We ran WC on SnBaTe2 (#166) and found that its atomic volume is 36.6 A^3/atom.

We ran PET-OMAD-S (machine-learned potential) on SnPbSeTe (P21/m) (+1.2% biaxial strain in the (100) plane) and found that its atomic volume is 30.2 A^3/atom.

When AlCu6Ge (#25) is calculated with GGA-PBEsol, the formation energy from the elements is -0.12 eV/atom.

We ran GGA-PBEsol on La2PbSnS6 (P21/c) (-3.6% uniaxial strain along [100], other dimensions held) and found that its DOS near E_F (about ±0.4 eV) is 0.225 states/eV per atom, its total energy per atom referenced to zero strain is 8.448 meV per atom and its uniaxial stress σ (positive in tension) is -3.046 GPa.

When Mo3ZrC2N2 (#164) (+3% isotropic strain within the (11-20) plane) is calculated with PET-OMAD-S (machine-learned potential), the total energy per atom referenced to zero strain is 33.40 meV per atom and the average in-plane stress (tensile positive) is 16.00 GPa.

When CdSiAs2 (#156) (under an applied pressure of 1 GPa) is calculated with DFT-LDA, the relative change in volume ΔV/V_0 is -1.588 %.

We ran EAM (force field) on Al10CoW (#148) and found that its bulk modulus K is 89 GPa.

We ran GW (G₀W₀@PBE) on PtHfS4 (#10) (uniaxial [100] strain of +2%) (remark: doubtful: the step to a band edge, which was taken from another method's bands, may not hold here) and found that its calculated lowest direct bandgap is 1.695 eV.

We ran rVV10 on Y2Ge2Te5 (#164) (P-3m1 configuration, 43% heteroatomic pairs) (remark: doubtful) and found that its DOS near E_F (about ±0.4 eV) is 0.193 states/eV per atom.

We ran GGA-PBE on VYB4 (#47) (remark: doubtful: it includes the strain energy of another functional's geometry) and found that its formation energy from the elements is -0.61 eV/atom.

When InSrGe (#62) is calculated with PBE+D3(BJ), the atomic volume is 26.7 A^3/atom.

In the lab, unstrained HgCu2GeS4 (I-42m) shows a volume of 19.84 Å³/atom (diffraction). When stannite-type HgCu2GeS4 (-1% isotropic strain within the (001) plane) is calculated with r²SCAN, the atomic volume is 19.8 A^3/atom.

We ran PET-OMAD-S (machine-learned potential) on Re3LaSi2 (#191) (+3% isotropic strain within the (0001) plane) and found that its total energy per atom referenced to zero strain is 31.07 meV per atom and its average in-plane stress (tensile positive) is 9.022 GPa.

We ran GGA-PBEsol on Ti2BiKO6 (#121) (remark: doubtful) and found that its harmonic mean of the directional hole effective masses is 1.426 m_e.

We ran GGA-PBE on InVC2 (P3m1) (+1% uniaxial strain along [0001]) and found that its total energy per atom referenced to zero strain is 0.737 meV per atom and its uniaxial stress σ (positive in tension) is 1.551 GPa.

We ran GGA-PBE on La2PtO4 (I4/mmm) (remark: doubtful) and found that its DOS near E_F (about ±0.2 eV) is 0.273 states/eV per atom.

We ran GGA-PBE on Mg2AuAg (Fm-3m) (+3% biaxial strain in the (111) plane) and found that its atomic volume is 19.0 A^3/atom.

When TlNiTi3O8 (Cm) is calculated with PBE+U, the magnetic moment per atom is 0.00 μB/atom.

We ran LDA (VWN) on GdLuO3 (#156) and found that its magnetic moment per atom is 1.40 μB/atom.

We ran GGA-PBEsol on AlIrTa2 (#47) (using the Ta2CuAl cell parameters) (remark: doubtful) and found that its average Fermi velocity is 4.156 10⁵ m/s.

Measurements on La (Im-3m) find a density of 5.97 g/cm³ (γ, bcc, high-temperature phase, stable above 868 C) and a = 4.26 Å (γ, bcc, above 865 C). We ran GGA-PBE on La (Im-3m) and found that its crystal density is 6.080 g cm⁻³, its average nearest-neighbor distance is 3.666 Å, its cell parameter a is 4.233 Å and its La-site bond length averaged over the 8 nearest neighbours is 3.666 Å.

When ZrNi3 (Pm-3m) is calculated with GGA-PBEsol, the isotropic shear modulus μ (Hill approximation) is 72.12 GPa, the VRH-averaged elastic modulus E is 192.2 GPa, the elastic stiffness coefficient c11 is 276.2 GPa, the elastic stiffness coefficient c12 is 149.3 GPa, the elastic stiffness coefficient c44 is 78.56 GPa and the Voigt-Reuss-Hill Poisson ratio ν_VRH is 0.333.

In experiments on unstrained Si3N4 (P63/m), the electronic permittivity is 4. When willemite-II Si3N4 (-0.5% isotropic strain within the (001) plane) is calculated with GGA-PBEsol, the softest optical mode frequency at q = 0 (negative if unstable) is 271.2 cm-1 and the average ε_∞ is 4.737.

We ran GGA-PBEsol on trigonal Te (#152) (uniaxial [1-100] strain of +1.5%) and found that its total energy per atom referenced to zero strain is 0.645 meV per atom and its uniaxial stress σ (positive in tension) is 0.438 GPa.